Simulation summary

## ordered Sc<sub>2</sub>Se<sub>0.5</sub>S<sub>2.5</sub> (C2/m)
r²SCAN results
electronic band gap at the r2SCAN level without SOC: 0.44 eV

## K2PdH2F8 (P21/c)
r²SCAN results
electronic band gap at the r2SCAN level without SOC: 2.44 eV

## Sr<sub>2</sub>H<sub>3</sub>Br (P-3m1)
r²SCAN results
electronic band gap at the r2SCAN level without SOC: 2.62 eV

## K<sub>2</sub>Na<sub>3</sub>TlBr<sub>6</sub> (C2/m)
r²SCAN results
electronic band gap at the r2SCAN level without SOC: 3.90 eV

## CaLaON (Pbcm)
r²SCAN results
electronic band gap at the r2SCAN level without SOC: 1.26 eV

## IrTaO<sub>4</sub> (I4<sub>1</sub>md)
r²SCAN results
electronic band gap at the r2SCAN level without SOC: 1.40 eV

## magnesium gallium selenide (P-42m)
r²SCAN results
electronic band gap at the r2SCAN level without SOC: 1.79 eV
experiment: MgGa2Se4 (defect chalcopyrite-like, tetragonal, I-4): band gap = 2.96 eV (powder, 300 K, UV-Vis-NIR diffuse reflectance)

## tin(II) sulfide (Cmc2<sub>1</sub>)
r²SCAN results
electronic band gap at the r2SCAN level without SOC: 1.12 eV
experiment: SnS (orthorhombic, Pnma): band gap = 1.08 eV

## C20H14BN (P21)
r²SCAN results
electronic band gap at the r2SCAN level without SOC: 2.27 eV

## Ga3O3(AsO4) (R3m)
r²SCAN results
electronic band gap at the r2SCAN level without SOC: 3.42 eV

## K<sub>2</sub>Ga<sub>2</sub>Sb<sub>2</sub>O<sub>7</sub> (P-3m1)
r²SCAN results
electronic band gap at the r2SCAN level without SOC: 3.71 eV

## Fr<sub>3</sub>IrF<sub>6</sub> (C2/m)
r²SCAN results
electronic band gap at the r2SCAN level without SOC: 2.83 eV

## KHf2(PO4)3 (R-3c)
r²SCAN results
electronic band gap at the r2SCAN level without SOC: 5.80 eV

## KNa<sub>5</sub>Se<sub>3</sub> (Cmcm)
r²SCAN results
electronic band gap at the r2SCAN level without SOC: 2.56 eV

## CdZnSi2As4 (I-4)
r²SCAN results
electronic band gap at the r2SCAN level without SOC: 1.30 eV

## cheremnykhite (Pb<sub>3</sub>Zn<sub>3</sub>V<sub>2</sub>TeO<sub>14</sub>)
r²SCAN results
electronic band gap at the r2SCAN level without SOC: 3.49 eV
experiment: band gap = 3.68 eV (trigonal)